DFT results

GaBaSbO (#186) was studied in DFT-r2SCAN, where its volume equals 26.1 Å^3/atom.

LiTiB4 (P6/mmm) was studied in DFT-r2SCAN, where its volume equals 8.9 Å^3/atom.

Within DFT-PBEsol, the potassium actinium hafnium oxide KAcHf2O6 (#31) is found to have a volume of 13.8 Å^3/atom.

Within r2SCAN+rVV10, the magnesium mercury chloride MgHgCl3 (#71) is found to have a volume of 25.9 Å^3/atom.

Within r2SCAN+rVV10, Ag2Cd5In4Se12 (P21) is found to have a volume of 28.3 Å^3/atom.

Within optB86b-vdW, NbTaSe2Cl2 (#31) is found to have a volume of 20.8 Å^3/atom.

the potassium lanthanum telluride KLaTe2 (#166) was studied in DFT-r2SCAN, where its volume equals 39.3 Å^3/atom. In the lab, KLaTe2 (R-3m) shows a volume of 38.36 Å³/atom (diffraction).

the radium magnesium nitride RaMg2N2 (#140) was studied in DFT-r2SCAN, where its volume equals 19.4 Å^3/atom.

Within DFT-r2SCAN, Ti3CN2 (#194) is found to have a volume of 9.8 Å^3/atom.

the calcium tin hydride Ca2SnH2 (#139) was studied in DFT-r2SCAN, where its volume equals 19.0 Å^3/atom.

Within r2SCAN+rVV10, ordered In0.25Al0.75As (#215) is found to have a volume of 23.9 Å^3/atom.

NiAs-type NiBi (P63/mmc) was studied in r2SCAN+rVV10, where its volume equals 18.9 Å^3/atom.

SmTeBr (#62) was studied in DFT-r2SCAN, where its volume equals 28.5 Å^3/atom.

Within DFT-r2SCAN, the hafnium platinum germanide HfPtGe (#62) is found to have a volume of 16.8 Å^3/atom.

Within r2SCAN+D4, (HF)(ClF) (Cmc21) is found to have a volume of 15.2 Å^3/atom.

Within r2SCAN+rVV10, the potassium fluoride KF (#221) is found to have a volume of 15.7 Å^3/atom. Experiment gives KF (Fm-3m) a volume of 19.11 Å³/atom (diffraction).